rocksalt InN (No. 225) (-2.4% (001) biaxial strain) was studied in SevenNet-l3i5 (machine-learned potential), where its lowest zone-center optical phonon frequency (negative if imaginary) equals 117.6 cm^-1.
U2Ni2In (P4/mbm) (+0.8% biaxial strain in the (001) plane) was studied in r2SCAN, where its magnetization M equals 0.70 μB/atom.
Fe<sub>2</sub>Co<sub>2</sub>Pd<sub>5</sub>Au<sub>3</sub> (No. 8) was studied in PET-OMat-S (machine-learned potential), where its polycrystalline shear modulus in the Voigt-Reuss-Hill approximation equals 58.00 GPa, its Hill-averaged Young's modulus equals 154.2 GPa, its Hill-averaged Poisson ratio equals 0.329, its longitudinal acoustic velocity (polycrystalline average) equals 4.256 km/s, its polycrystalline transverse sound velocity equals 2.147 km/s and its Debye temperature from elastic constants equals 291.4 K.
C<sub>8</sub>H<sub>10</sub>N<sub>2</sub>O<sub>3</sub> (No. 9) was studied in DD-r2SCANH, where its computed smallest direct gap equals 5.202 eV.
Within HSEsol, MgZnS2 (P3m1) is found to have a cell volume per atom of 20.8 Å³/atom.
Within PBEsol, MgZn<sub>5</sub>S<sub>6</sub> (No. 21) (using the MgCd<sub>5</sub>S<sub>6</sub> cell parameters) is found to have a polycrystalline transverse sound velocity of 2.852 km/s and a Debye temperature from elastic constants of 320.8 K.
Within PBEsol, Sc2IrCo (P4/mmm) is found to have an a-axis length of 4.452 angstrom, a c-axis lattice parameter of 3.137 angstrom, a volumetric mass density of 9.107 g/cc and a mean NN distance of 2.723 angstrom.
Ca<sub>2</sub>SrCuO<sub>4</sub> (No. 65) (using the Ca<sub>2</sub>CdCuO<sub>4</sub> cell parameters) was studied in r2SCAN, where its reflectance at 589 nm equals 4.995 %, its real refractive index (589 nm) equals 1.572, its imaginary part of the refractive index at 589 nm equals 0.056, its real refractive index (193 nm) equals 2.072 and its imaginary part of the refractive index at 193 nm equals 0.635.
W2S3 (P21/m) (+1% biaxial strain in the (001) plane) was studied in HSE06, where its mean density of states in a window of roughly ±0.2 eV centred on E<sub>F</sub> equals 0.150 states/eV per atom.
HgZnSi2O6 (P3m1) was studied in r2SCAN (remark: doubtful: the gap is so narrow that the bands may be inverted), where its direction-averaged hole mass m<sub>h</sub> (harmonic mean) equals 0.517 m_0.
Measurements on Cu2Se (F-43m) find a volume of 16.60 Å³/atom (diffraction). Within r2SCAN, Cu<sub>2</sub>Se (No. 224) is found to have a cell volume per atom of 23.1 Å³/atom.
Within r2SCAN, Ti<sub>4</sub>WCu<sub>3</sub> (No. 123) is found to have an a-axis length of 3.132 angstrom, a c-axis lattice parameter of 12.14 angstrom, a volumetric mass density of 7.895 g/cc, a mean NN distance of 2.677 angstrom, a smallest first-neighbour distance of copper of 2.664 angstrom and a maximum first-shell bond length around copper of 3.132 angstrom.
Rb<sub>2</sub>CsNbO<sub>4</sub> (No. 121) (sheared by +3% between the [001] and [100] axes) was studied in evGW0@r2SCAN, where its computed E<sub>g</sub> equals 5.47 eV.
Within optPBE-vdW, Fe<sub>2</sub>Ni<sub>9</sub>As (No. 123) (under 7.5 GPa pressure) is found to have a magnetization M of 0.84 μB/atom.
Within PBEsol, CoPt<sub>7</sub> (No. 225) (+2% biaxial strain parallel to (001), zero out-of-plane strain) is found to have a mean in-plane stress (negative in compression) of 10.67 GPa.
CaIn<sub>2</sub>Sb (No. 123) (using the CaIn<sub>2</sub>Bi cell parameters) was studied in HSE06, where its mean density of states in a window of roughly ±0.2 eV centred on E<sub>F</sub> equals 0.377 states/eV per atom.
Within PBEsol, Co6Al5Si (Cmmm) is found to have a longitudinal acoustic velocity (polycrystalline average) of 7.001 km/s, a polycrystalline transverse sound velocity of 3.687 km/s and a Debye temperature from elastic constants of 550.6 K.
Within PBEsol, ordered GeSe<sub>0.25</sub>Te<sub>0.75</sub> (No. 8) (sheared by +1.8% between the [010] and [001] axes) (remark: doubtful: the gap is so narrow that the bands may be inverted) is found to have a direction-averaged hole mass m<sub>h</sub> (harmonic mean) of 0.117 m_0.
Within PET-OMat-S (machine-learned potential), Pt<sub>4</sub>CuZn<sub>3</sub> (No. 139) is found to have a formation energy of -0.48 eV/atom.
Within GW (G0W0@HSE06), ordered GeSe<sub>0.5</sub>Te<sub>0.5</sub> (No. 31) (+1.2% (010) biaxial strain) is found to have a computed E<sub>g</sub> of 1.06 eV.
CSe<sub>2</sub> (No. 205) (under 3 GPa pressure) was studied in rVV10, where its cell volume per atom equals 24.2 Å³/atom.
Within PET-OMat-S (machine-learned potential), ZrTi<sub>2</sub>Nb<sub>6</sub> (No. 12) is found to have a lowest zone-center optical phonon frequency (negative if imaginary) of 83.55 cm^-1.
Within HSE06, Y<sub>3</sub>Sc<sub>3</sub>P<sub>2</sub>As<sub>3</sub>Sb (No. 8) is found to have a formation energy of -1.61 eV/atom.
Within PBEsol, Pt5NiP (P4/mmm) is found to have a magnetization M of 0.00 μB/atom.